First-principles data

1. tetragonal CaWO4 (I4_1/a): PBE+U second-order elastic constant C33 114 GPa, second-order elastic constant C44 26.8 GPa, second-order elastic constant C66 33.8 GPa [experiment: C33 = 130.2 GPa (300 K, ultrasound velocities), C44 = 34 GPa (single crystal, 293 K), C66 = 44.9 GPa (single crystal, 293 K)]
2. tetragonal KAg2PS4 (I-42m): SCAN atomic volume 22.4 Å^3/atom [experiment: volume = 22.56 Å³/atom (diffraction)]
3. filled skutterudite CeOs4P12: DFT (r2SCAN) a-axis lattice constant 8.087 Å [experiment: a = 8.075 Å (skutterudite)]
4. zinc-blende GaN: r2SCAN+rVV10 highest zone-center phonon frequency with LO-TO splitting 740 1/cm, νLO(Γ) 740 1/cm [experiment: zone-centre LO phonon = 92.1 meV (zinc blende, single crystal, 300 K)]
5. tetragonal KO2 (I4/mmm): BLYP calculated bandgap energy 0.00 eV
6. 1T-PtS2 (P-3m1): rVV10 atomic volume 19.1 Å^3/atom [experiment: volume = 18.26 Å³/atom (diffraction)]
7. cubic BAs: HSE06+D3 atomic volume 13.2 Å^3/atom [experiment: volume = 13.63 Å³/atom (diffraction)]
8. clinopyroxene CaMgSi2O6: AM05 atomic volume 11.1 Å^3/atom [experiment: volume = 10.93 Å³/atom (10 K, diffraction)]
9. PrNi (Cmcm): r2SCAN+D4 a-axis lattice constant 3.837 Å, cell length b 10.625 Å, c-axis length 4.321 Å [experiment: a = 3.831, b = 10.543, c = 4.369 Å (diffraction, on the paper's own axes)]
10. δ-Y2S3 (P21/m), on the r2SCAN structure: hybrid DFT (HSE06) calculated bandgap energy 2.38 eV [experiment: band gap = 2.58 eV (monoclinic)]
11. rhombohedral Sb (R-3m): SCAN, Reuss's bound, as under hydrostatic pressure incompressibility 49 GPa [experiment: bulk modulus = 39.8 GPa]
12. InBr3 (C2/m): optB86b-vdW calculated bandgap energy 2.27 eV
13. hexagonal ZrCl3 (P6_3/mcm): BEEF-vdW net spin moment 0.00 μB/atom
14. orthorhombic MnGeO3 (Pbca): DFT (PBEsol) calculated bandgap energy 0.22 eV
15. Cs2Ba3(P2O7)2 (P212121), on the r2SCAN structure: HLE17 calculated bandgap energy 6.50 eV
16. orthorhombic Ag8GeS6 (Pna2_1): hybrid DFT (HSE06) atomic volume 20.6 Å^3/atom [experiment: volume = 19.99 Å³/atom (diffraction)]
17. orthorhombic Rh2S3 (Pbcn): DFT (PBE) atomic volume 15.9 Å^3/atom [experiment: volume = 15.54 Å³/atom (diffraction)]
18. B2 TmZn: DFT (PBE) E_form -0.35 eV atom⁻¹
19. vysotskite (PdS) (P4_2/m): HSE06+D3 E_form -0.54 eV atom⁻¹ [experiment: formation enthalpy = -75 kJ/mol]
20. alpha-TiPd: DFT (r2SCAN) atomic volume 15.5 Å^3/atom [experiment: TiPd (Pm-3m): volume = 16.08 Å³/atom (diffraction)]
21. CoBr2 (P-3m1): B3LYP (remark: it relaxed far from the starting structure; of the electrons alone, at long wavelengths) refractive index 1.68, birefringence magnitude 0.414
22. orthorhombic Cs2ZnGe3Se8 (P2_12_12_1): DFT (r2SCAN) E_form -0.77 eV atom⁻¹
23. sillenite-type Bi12GeO20, on the r2SCAN structure: DD-r2SCANH with spin-orbit coupling calculated bandgap energy 3.76 eV [experiment: optical gap = 3.0 eV (approximate absorption edge)]
24. monoclinic K2SiO3 (P2_1/c): optB86b-vdW calculated smallest valence-to-conduction band separation at the same k-point 3.96 eV
25. CoCr2O4 spinel: PBE0 atomic volume 10.3 Å^3/atom [experiment: volume = 10.34 Å³/atom (diffraction)]
26. tetragonal ZrSiO4 (I4_1/amd): RPBE (remark: of the electrons alone, at long wavelengths) refractive index 2.04, birefringence magnitude 0.0662 [experiment: refractive index = 1.92 (zircon, at 589 nm, 293 K), size of the birefringence = 0.055 (zircon, single crystal, visible)]
27. CsCeCdSe3 (Cmcm): vdW-DF-cx a-axis lattice constant 4.362 Å, cell length b 15.678 Å, c-axis length 11.278 Å [experiment: a = 4.388, b = 15.758, c = 11.424 Å (153 K, diffraction, on the paper's own axes)]
28. monoclinic Na2Ti3O7 (P2_1/m), on the r2SCAN structure: LC-ωPBE calculated bandgap energy 10.29 eV [experiment: optical gap = 3.7 eV (pristine, undoped, UV-vis diffuse reflectance)]
29. orthorhombic Rb(H2SeO3)(HSeO3) (P2_12_12_1): rVV10 calculated bandgap energy 3.85 eV [experiment: optical gap = 4.84 eV (single crystal, 293 K, optical absorption edge)]
30. rhombohedral Ba3Cr2O8 (R-3m): revPBE+D3 net spin moment 0.15 μB/atom
31. t-ZrO2: r2SCAN0 E_form -3.81 eV atom⁻¹ [experiment: ZrO2 (baddeleyite, P21/c): formation enthalpy = -1100.6 kJ/mol (298 K)]
32. RbSn2Br5 (I4/mcm): DFT (r2SCAN) a-axis lattice constant 8.488 Å, c-axis length 15.041 Å [experiment: a = 8.433, c = 14.735 Å (tetragonal, (NH4)Pb2Br5 type, 295 K, neutron powder diffraction)]